Computed values

1. Au17Ag9Nd (Imm2, no. 44): r2SCAN volume per atom 17.9 Å³ per atom
2. Al2FeWSi2 (F222, no. 22): r2SCAN volume per atom 13.2 Å³ per atom
3. W3TaCsO12 (P213, no. 198): PBEsol volume per atom 16.2 Å³ per atom
4. Pt9Rh3Y4 (R-3, no. 148): r2SCAN volume per atom 18.0 Å³ per atom
5. Zr35La (P6/mmm, no. 191): r2SCAN volume per atom 23.5 Å³ per atom
6. Ba3GeO (Cmcm, no. 63): PBEsol volume per atom 29.5 Å³ per atom
7. TaZr2C3 (P-3m1, no. 164): r2SCAN volume per atom 12.3 Å³ per atom
8. CaSiN2 (I-42d): r²SCAN+rVV10 volume per atom 11.9 Å³ per atom; vs measured: CaSiN2 (Pbca): volume 12.11 Å³/atom (150 K, diffraction)
9. PtAg (P-6m2): r2SCAN volume per atom 16.1 Å³ per atom
10. Ba3SrTi4O12 (I4mm): r2SCAN volume per atom 12.7 Å³ per atom
11. Na3Pt5 (P4/mmm): r2SCAN volume per atom 16.2 Å³ per atom
12. Al2IrNb3 (P6/mmm, no. 191): r2SCAN volume per atom 16.4 Å³ per atom
13. Ba2RhPd (R-3m): r2SCAN volume per atom 38.1 Å³ per atom
14. Ti3BN (Pmn21): r2SCAN volume per atom 11.6 Å³ per atom
15. MnC2O4·2H2O (C2/c): r²SCAN+U+rVV10 volume per atom 9.3 Å³ per atom; vs measured: volume 9.98 Å³/atom (diffraction)
16. HgWSe2 (P-6m2): r²SCAN+rVV10 volume per atom 22.5 Å³ per atom
17. Al2GaScN4 (Cmc21, no. 36): HSE06 volume per atom 11.5 Å³ per atom
18. Zn13Ir23Co12 (P3m1, no. 156): r2SCAN volume per atom 13.3 Å³ per atom
19. Mg2Cr8Ir4Pd9Ag (Pm): r2SCAN volume per atom 14.6 Å³ per atom
20. ReB (P-6m2, no. 187): r2SCAN volume per atom 10.6 Å³ per atom
21. CsHf2Sb2O (P4/mmm): r2SCAN volume per atom 28.4 Å³ per atom
22. ReTa2RhBi12O28 (P1, no. 1): HSE06 volume per atom 15.0 Å³ per atom
23. Fe5GeSi2 (Cmcm, no. 63): r2SCAN volume per atom 12.0 Å³ per atom
24. Y3N2H3 (R-3m, no. 166): SCAN volume per atom 11.4 Å³ per atom